DFT results

trigonal CdHgZnSe3 (P3m1) by MACE-MPA-0 (machine-learned potential) → lowest ω_opt(Γ) (< 0 if imaginary) 24.01 cm-1
monoclinic ordered Ga0.5Al0.5BN2 (Cm), under uniaxial strain of -1.5% in the [001] direction by PBEsol → largest B–ligand distance in the first coordination shell 1.709 angstrom, ⟨ε_⊥⟩ 0.351 %
orthorhombic Ag7In5 (Imm2), ε = +2.4% along [100], all other strain components zero by PET-OMat-S (machine-learned potential) → strain energy per atom 2.531 meV atom⁻¹, uniaxial tensile stress (negative in compression) 1.514 GPa
rock-salt SrS (Fm-3m) by r2SCAN → ΔE_f -2.47 eV/atom; vs measured: formation enthalpy -473 kJ/mol (298 K, thermochemical tables)
inverse perovskite Ca3PbO, pressure: 1 GPa by PBEsol → a-axis length 4.779 angstrom, mass density 5.226 g/cc, mean NN distance 2.587 angstrom, distance from oxygen to the closest atom in its first coordination shell 2.389 angstrom, largest O–ligand distance in the first coordination shell 2.389 angstrom, volume change -1.646 %; vs measured: Ca3PbO (Pm-3m) at ambient pressure: a = 4.847 Å (diffraction)
trigonal ordered ZnS0.5Se0.5 (P3m1), under uniaxial strain of +1% in the [11-20] direction by Stillinger-Weber (force field) → strain energy per atom 0.560 meV atom⁻¹, uniaxial tensile stress (negative in compression) 0.783 GPa
4H-Ge, ε_biax = -2% in the (0001) plane by r2SCAN (remark: without LO-TO splitting) → highest Γ-point phonon frequency 313 cm-1; vs measured: unstrained Ge (diamond, Fd-3m): highest zone-centre phonon 300.7 cm⁻¹ (single crystal, 298 K, Raman scattering)
cubic Re2CoSi (F-43m) by PET-OMat-S (machine-learned potential) → ΔE_f 0.06 eV/atom
orthorhombic In2ScN3 (Cmc21) by PBEsol → volume 15.0 A^3/atom
orthorhombic ordered RuBr1.5I1.5 (Amm2), ε_biax = +1.2% in the (100) plane by PBE+D3(BJ) → volume 29.2 A^3/atom
fluorite TiO2 by r2SCAN → volume 9.2 A^3/atom; vs measured: TiO2 (P42/mnm): volume 10.41 Å³/atom (diffraction)
monoclinic Pt3NiGe2Si2 (Pm), ε_biax = -3% in the (001) plane by PBEsol → volume 14.4 A^3/atom
tetragonal Sr2BiTaO6 (P4/mmm) by AM05 (remark: doubtful) → DOS within ~0.2 eV of E_F 0.106 states/eV per atom
orthorhombic Ta2NbN3 (Pmc21) by PET-OMat-S (machine-learned potential) → Voigt–Reuss–Hill shear modulus 173.4 GPa, Young's modulus E in the Hill approximation 436.1 GPa, Poisson's ratio (Voigt–Reuss–Hill average) 0.258, polycrystalline P-wave velocity 6.706 km s⁻¹, v_t (polycrystal) 3.832 km s⁻¹, θ_D from the mean sound velocity 559.3 K
tetragonal Hf2N (P42/mnm), ε_biax = +2.4% in the (001) plane by AM05 → DOS within ~0.2 eV of E_F 0.427 states/eV per atom
monoclinic RuCo3PtSi10 (Cm), pressure: 12 GPa by rev-vdW-DF2 → DOS within ~0.4 eV of E_F 0.236 states/eV per atom
monoclinic Al2Ga2SiO8 (C2/m), under uniaxial strain of -0.8% in the [100] direction by LDA → direction-averaged hole mass m_h (harmonic mean) 3.024 m0
MgSnN2 (R3m), at 7.5 GPa by SCAN (remark: doubtful: the gap is so narrow that the bands may be crossed or inverted) → calculated energy gap 0.14 eV; vs measured: MgSnN2 (alloy, Fm-3m) at ambient pressure: band gap 2.3 eV
trigonal TaWSe2Te2 (P3m1), ε_biax = +2% in the (0001) plane by rev-vdW-DF2 → calculated energy gap 0.00 eV
hexagonal MgZnGeSb2 (P-6m2), pressure: 1.5 GPa by PBEsol → DOS within ~0.2 eV of E_F 0.371 states/eV per atom
hexagonal BeCe2As2Te (P-6m2), pressure: 3 GPa by PBEsol → maximum local spin moment 0.811 Bohr magnetons
monoclinic Ge3Sb2Se3Te3 (C2/m), ε_biax = +2.4% in the (001) plane by PBEsol → largest Te–ligand distance in the first coordination shell 3.046 angstrom, out-of-plane strain ε_⊥ for the (001) orientation -1.637 %
orthorhombic Ti5V3Si8 (Cmmm), under uniaxial strain of +3% in the [001] direction by r2SCAN → a-axis length 8.314 angstrom, cell length b 14.84 angstrom, c-axis lattice parameter 3.602 angstrom, mass density 4.609 g/cc, mean NN distance 2.563 angstrom, distance from silicon to the closest atom in its first coordination shell 2.539 angstrom
orthorhombic ordered Zr0.5Hf0.5O2 (Pmmn) by r2SCAN → calculated E_g^dir 4.787 eV